First-principles data

## Pt3Cu2In (010) surface (Cmmm, #65), slab thickness = 12.1 Å
BEEF-vdW results
DOS within ~0.2 eV of EF: 0.384 states/eV per atom

## 1T-VSe2 (P-3m1, #164), bismuth at the selenium position, site fraction 1/18
v2-sregTM results
remark: doubtful: the cells may differ in a second way, such as a distortion that only some of them made, so their differences needn't come from the stated change
DOS within ~0.4 eV of EF: 0.557 states/eV per atom
spin polarization ratio near the Fermi energy: 40.74 %
total magnetic moment per cell: 9.809 μB
maximum atom-resolved spin moment: 1.338 μB

## SrNiAgGe (P4/nmm, #129)
PBEsol results
elastic stiffness constant C33: 71.72 GPa
elastic stiffness constant C44: 11.67 GPa
Poisson's ratio from the Hill-averaged bulk and shear moduli: 0.348
polycrystalline longitudinal sound velocity: 3.478 km/s
polycrystalline shear wave velocity: 1.677 km/s
elastic-constant Debye temperature TD: 203.0 K

## ScTi5Co6 (Immm, #71)
r²SCAN results
DOS within ~0.4 eV of EF: 0.536 states/eV per atom
spin polarization ratio near the Fermi energy: 61.13 %
maximum atom-resolved spin moment: 1.382 μB

## Al5P2AsSb2 (100) surface (Imm2, #44), slab thickness = 6.1 Å
TASK results
calculated minimum direct band gap: 0.832 eV

## InAlS2 (010) surface (Ima2, #46), slab thickness = 13.5 Å
HISS results
ionization potential (IP): 5.39 eV

## cubic BAs (F-43m)
HSE12 results
calculated width of the largest electronic gap close to EF: 2.085 eV
calculated energy of the lowest unoccupied state relative to the highest occupied state: 2.085 eV
measured: band gap = 1.83 eV (zincblende, single crystal, UV-Vis transmission)

## CaMgSb (I4/mmm), (100) surface, 8.8 Å film
PBEsol results
DOS within ~0.2 eV of EF: 0.410 states/eV per atom